Computed values

formula	space group	case	measured	method	remark	result
ZrSiO₄	Pmn2₁, orthorhombic	-	ZrSiO4 (I41/amd): formation enthalpy = -2034 kJ/mol, or -3.514 eV per atom	HSE06 hybrid DFT	-	formation energy -2.89 eV/atom
HfTaVC₂	R3m, rhombohedral	Vac_Hf× defect, supercell size: 35 atoms	-	HSE12	-	density of states within about 0.4 eV of the Fermi level 0.306 states/eV per atom
Mg₂Cd₂S₃Te(112̄0) surface	P3m1, trigonal	d_slab = 10.5 Å	-	DFT-LDA	doubtful: it includes the strain energy of another functional's geometry	surface energy 0.46 J/m2
TlSe-type InGaTe₂	I4/mcm, tetragonal	Sb_In defect, 1/8 substitution	-	HSE06 hybrid DFT	doubtful: it includes the strain energy of another functional's geometry	substitution energy 1.87 eV
Co8Ga	I4/mmm	-	-	MS-PBEl	-	density of states within about 0.4 eV of the Fermi level 0.630 states/eV per atom; spin polarisation near the Fermi level -45.66 %; largest spin moment on one atom 1.670 μB
rutile VO₂(101) surface	P4₂/mnm, tetragonal	d_slab = 4.8 Å	VO2 (P21/c): work function = 4.81 eV	r2SCAN meta-GGA	-	work function 5.36 eV
TiPtSi₂(010) surface	Pmn2₁, orthorhombic	d_slab = 5.6 Å	-	r2SCAN meta-GGA	-	work function 4.31 eV
PdCl₂	-	two-dimensional (2D) nanosheet	-	TASK	-	electron affinity 5.39 eV
Ta₂TiVFe₂	C2/m, monoclinic	-	-	HSE06 hybrid DFT	-	theoretical band gap 0.00 eV
CaZnO₂(001) surface	Pnma, orthorhombic	d_slab = 10.7 Å	-	DFT-LDA	-	electron affinity 4.45 eV
YPt₂Cu(100) surface	I4/mmm, tetragonal	d_slab = 8.2 Å	-	HSE03	doubtful: it includes the strain energy of another functional's geometry	surface energy 1.53 J/m2
LaCoPO	-	slab cut parallel to the (100) plane, roughly 10 Å in thickness, outermost La sites occupied by Y	-	DFT (PBEsol)	doubtful	density of states within about 0.2 eV of the Fermi level 0.295 states/eV per atom
NbOBr₂	C2, monoclinic	-	-	HSE06+D3	-	mean spacing of the layers 6.919 Å
Rb₂Ti₆O₁₃	C2/m, monoclinic	Oᵢ× defect, supercell size: 42 atoms	-	HISS	-	theoretical widest gap near the Fermi level 5.139 eV; theoretical gap between filled and empty levels 5.139 eV
InN	F-43m	Pt substituting for In, 1 in 27	-	r2SCAN meta-GGA	doubtful: the run may have ended in a false, metastable or unconverged electronic or spin state	net spin moment of the cell 1 μB; largest spin moment on one atom 0.436 μB
BaCa₃Se₄	P4/mmm, tetragonal	-	-	HSEsol	-	theoretical smallest direct gap 2.765 eV